Computed values

Crystal; Symmetry; Case; Theory; Remark; Result; expt.
Fe₇Ir; I4/mmm; -; MACE-MPA-0 (machine-learned potential); -; frequency of the lowest Γ-point optical mode (negative values denote imaginary frequencies) 127.6 cm-1; -
W₂V₂S₇Se; P3m1; neutral vanadium vacancy (next to 6 S), 36-atom supercell, referenced to the pure elements; rVV10; -; defect formation energy 4.80 eV; -
KNaHg2Br6; R-3; (11-20) surface, 3.6 Å film; DFT (PBEsol); -; surface formation energy 0.09 J/m²; -
CaZrNbVO8; I-4m2; -; r2SCAN meta-GGA; -; volume 13.3 Å3/atom; -
Nb₄Pt₅Sn₅; I4̄; neutral Sn vacancy (4-fold site), 28-atom simulation cell; DFT (PBEsol); doubtful; "total spin magnetic moment of the cell 0.323 μ_B; largest atomic spin magnetic moment 0.038 μ_B"; -
PbS; P63/mmc; -; DFT (PBEsol); -; volume 26.1 Å3/atom; PbS (Fm-3m): volume 26.15 Å³/atom (diffraction)
Sc₃Ir₂In₃; P6̄2m; -; PET-OMAD-S (machine-learned potential); -; volume 19.2 Å3/atom; -
Be₂Zn₃SSe₄; Cm; (010) surface, 3.8 Å thick film; HISS; doubtful: it includes the strain energy of another functional's geometry; surface formation energy 0.31 J/m²; -
ScTe₂; C2/m; W incorporated on the Sc sublattice, 1/10 substitution; r2SCAN+SOC; doubtful: it includes the strain energy of another functional's geometry; energy of substitution 4.71 eV; -
TaMo₂C; -; (112̄0)-cut slab, approximately 8 Å thick, indexed in the ordered unit cell, with W on the outermost Mo sites; HSE06 hybrid DFT; -; electronic density of states near the Fermi level (within about 0.2 eV) 0.530 states/eV per atom; -
Ga2SiSe; I-42d; (110) surface, 6.0 Å film; r2SCAN meta-GGA; -; EA 4.79 eV; -
Hf3SnO8; P2; S substituting for O (site 1 of 4), 1 in 16; r2SCAN meta-GGA; -; energy of substitution 4.97 eV; -